First-principles data

## platinum palladium silicide (PtPdSi) (space group F-43m, #216), ε_biax = -1.5% in the (001) plane
PBEsol results
density of states within about 0.2 eV of the Fermi level: 0.341 states/eV per atom
mean Fermi velocity: 8.233 10⁵ m/s
mean in-plane stress, positive in tension: -0.268 GPa

## chromium iron germanide (Cr3Fe3Ge2) (space group P-6m2, #187)
r2SCAN results
density of states within about 0.2 eV of the Fermi level: 0.638 states/eV per atom
spin polarisation near the Fermi level: 14.23 %
largest spin moment on one atom: 2.501 μB

## indium telluride (InTe) (space group Fm-3m, #225), P = 3 GPa
PBE results
density of states within about 0.2 eV of the Fermi level: 0.460 states/eV per atom

## scandium iridium silicide (ScIrSi3) (space group I4mm, #107), constrained to the LaIrSi3 lattice
PBE results
density of states within about 0.2 eV of the Fermi level: 0.322 states/eV per atom

## hafnium tin titanium nitride (HfSnTiN3) (space group P3m1, #156)
LDA results
density of states within about 0.2 eV of the Fermi level: 0.098 states/eV per atom

## potassium praseodymium hydride (KPrH2) (space group P-3m1, #164), P = 1.5 GPa
LDA (VWN) results
density of states within about 0.2 eV of the Fermi level: 2.506 states/eV per atom
mean Fermi velocity: 0.803 10⁵ m/s
spin polarisation near the Fermi level: 80.47 %
largest spin moment on one atom: 2.213 μB

## barium titanium oxide (BaTi3O6) (space group P4/mmm, #123)
RPBE results
density of states within about 0.2 eV of the Fermi level: 0.344 states/eV per atom
spin polarisation near the Fermi level: 56.59 %
largest spin moment on one atom: 1.544 μB

## silver aluminum oxide (AgAlO2) (space group P4/mmm, #123)
r2SCAN results
remark: doubtful
density of states within about 0.2 eV of the Fermi level: 0.076 states/eV per atom

## barium tantalum oxide (BaTaO3) (space group Pm-3m, #221), ε_biax = +2% in the (111) plane
r2SCAN+rVV10 results
density of states within about 0.2 eV of the Fermi level: 0.237 states/eV per atom
energy relative to the unstrained cell: 10.04 meV/atom
mean in-plane stress, positive in tension: 6.084 GPa

## Rh2CuAl5 intermetallic (space group Pm, #6)
PBE results
density of states within about 0.2 eV of the Fermi level: 0.270 states/eV per atom

## tetragonal WSi2 (space group I4/mmm)
PBEsol results
density of states within about 0.2 eV of the Fermi level: 0.086 states/eV per atom
shear modulus (Hill average): 199.0 GPa
Young's modulus (Hill average): 464.7 GPa
energy relative to the P6222 structure: -66.06 meV/atom
Poisson's ratio (Hill average): 0.168
longitudinal speed of sound in a polycrystal: 7.093 km/s
measured: shear modulus 204 GPa, Young's modulus 438 GPa (tetragonal), Poisson's ratio 0.15 (single crystal, ultrasonic pulse echo at room temperature)

## niobium selenide (NbSe2), isolated sheet, uniaxially strained by -1% along a shortest lattice vector
PBEsol results
density of states within about 0.2 eV of the Fermi level: 0.865 states/eV per atom
energy relative to the unstrained cell: 1.004 meV/atom
uniaxial stress, positive in tension: -0.836 N/m